DFT results

Pd<sub>7</sub>Li (Fm-3m, cubic); HSE06 hybrid DFT; DOS within ~0.2 eV of E<sub>F</sub>: 1.164 states/eV per atom
IrGe (P6<sub>3</sub>/mmc, hexagonal), lattice parameters set to IrSn values; HSE06 hybrid DFT; DOS within ~0.2 eV of E<sub>F</sub>: 0.338 states/eV per atom; average band velocity magnitude at E<sub>F</sub>: 9.247 10⁵ m/s
lanthanum trialuminide (Pmmn, orthorhombic); DFT-LDA; DOS within ~0.2 eV of E<sub>F</sub>: 0.359 states/eV per atom
Ta2Se5 (Cmmm); r2SCAN meta-GGA; DOS within ~0.2 eV of E<sub>F</sub>: 0.567 states/eV per atom
TiAgZnGa (P4mm, tetragonal); GAM; DOS within ~0.2 eV of E<sub>F</sub>: 0.501 states/eV per atom; average band velocity magnitude at E<sub>F</sub>: 4.008 10⁵ m/s
Zn2Cu (P4/nmm), -3.6% biaxial strain in the (001) plane, other dimensions held; DFT (PBEsol); DOS within ~0.2 eV of E<sub>F</sub>: 0.207 states/eV per atom
Ca<sub>2</sub>PtPd (Fm-3m, cubic); DFT (PBEsol); DOS within ~0.2 eV of E<sub>F</sub>: 0.244 states/eV per atom; G<sub>Hill</sub>: 22.96 GPa; E<sub>VRH</sub>: 62.34 GPa; elastic stiffness c11: 87.77 GPa; elastic stiffness c12: 65.67 GPa; elastic stiffness c44: 37.29 GPa
strontium disilicide (P6<sub>3</sub>mc, hexagonal); SOGGA; DOS within ~0.2 eV of E<sub>F</sub>: 0.154 states/eV per atom; G<sub>Hill</sub>: 39.08 GPa; E<sub>VRH</sub>: 97.12 GPa; elastic stiffness c11: 120.3 GPa; elastic stiffness c12: 53.36 GPa; elastic stiffness c13: 29.25 GPa
CaMn<sub>2</sub>Sb<sub>2</sub> (P2<sub>1</sub>/m, monoclinic); DFT (PBEsol); DOS within ~0.2 eV of E<sub>F</sub>: 0.740 states/eV per atom; spin polarization near E<sub>F</sub>: -10.95 %; G<sub>Hill</sub>: 31.54 GPa; E<sub>VRH</sub>: 79.65 GPa; maximum local spin moment: 2.547 μ_B; Poisson's ratio ν<sub>H</sub> in the Hill approximation: 0.263 [measured: CaMn2Sb2 (trigonal CaAl2Si2-type, P-3m1): ordered moment = 2.8 μB (for Mn, neutron diffraction)]
1T-vanadium diselenide, uniaxial strain ε = +2% along [0001]; AM05+SOC; DOS within ~0.2 eV of E<sub>F</sub>: 0.618 states/eV per atom; maximum local spin moment: 0.630 μ_B; largest orbital moment magnitude on any atom: 0.006 μ_B
Ti6Ga2N (I4/mmm); DFT-LDA; DOS within ~0.2 eV of E<sub>F</sub>: 1.262 states/eV per atom
Mg<sub>2</sub>Sc<sub>2</sub>Au<sub>3</sub>Zn (P-4m2, tetragonal); DFT (PBEsol); DOS within ~0.2 eV of E<sub>F</sub>: 0.510 states/eV per atom; G<sub>Hill</sub>: 40.96 GPa; E<sub>VRH</sub>: 108.0 GPa; elastic stiffness c11: 166.3 GPa; elastic stiffness c12: 46.06 GPa; elastic stiffness c13: 83.85 GPa